DFT results

In experiments on LiN3 (C2/m), the bulk modulus is 19.1 GPa (equation of state). Within r2SCANh, lithium azide [C2/m] is found to have an incompressibility of 40 GPa. As measured, GaP (F-43m) has a refractive index of 3.0379 (at 2000 nm, minimum deviation in a prism). zinc-blende gallium(III) phosphide [F-43m] (on the r2SCAN structure) was studied in r2SCAN with independent particles and G0W0's gap, at 589 nm, where its index of refraction equals 3.20 and its birefringence equals 0.000.